| compound | space group | system | method | cell volume per atom [Å³ per atom] | measured |
|---|---|---|---|---|---|
| InAlPAs | R3m | - | PET-OMat-S (machine-learned potential) | 24.9 | - |
| yttrium lanthanum chloride (YLaCl6) | P-6 | - | PET-OMat-S+D3(BJ) (machine-learned potential) | 24.6 | - |
| Al5P2As3 | R3m | - | DFT-PBEsol | 21.9 | - |
| ordered W0.5Mo0.5 | Cmmm | -1% (001) biaxial strain | DFT (LDA) | 15.2 | - |
| Mg3AsH3 | Pm-3m | - | PET-MAD-S 1.6 (machine-learned potential) | 17.1 | - |
| yttrium scandium gallium nitride (YScGaN3) | P3m1 | - | PET-OMat-S+D3(BJ) (machine-learned potential) | 11.7 | - |
| ruthenium iridium tantalum oxide (RuIr2TaO8) | Cmm2 | - | CHGNet 0.3.0 (machine-learned potential) | 11.3 | - |
| Tb-Mo-Fe compound TbMo3Fe9 | Imm2 | - | DFT-PBE | 13.5 | - |
| yttrium oxide (Y2O3) | P4_2/mcm | - | SevenNet-l3i5 (machine-learned potential) | 16.4 | Y2O3 (Ia-3): volume 14.90 Å³/atom (295 K, diffraction) |
| cadmium indium arsenide (Cd2InAs) | P6_3/mmc | external pressure of 2 GPa | DFT-PBEsol | 22.9 | - |
| hafnium titanium iridium silicide (HfTi2IrSi4) | Pm | -3% (001) biaxial strain | DFT-PBEsol | 14.5 | - |
| ordered Si0.5Ge0.5 | R-3m | -1.5% (11-20) biaxial strain | DFT (LDA) | 20.1 | - |
| B2 RuTi | - | - | revPBE | 14.9 | volume 14.47 Å³/atom (diffraction) |
| ThO2 | Fm-3m | - | SevenNet-l3i5 (machine-learned potential) | 14.8 | volume 14.57 Å³/atom (diffraction) |
| lead nickel nitride (Pb2NiN2) | I4/mmm | external pressure of 8 GPa | vdW-DF2 | 17.9 | - |
| simple cubic Ge | Pm-3m | - | DFT-PBEsol | 19.0 | Ge (Fd-3m): volume 22.64 Å³/atom (298 K, diffraction) |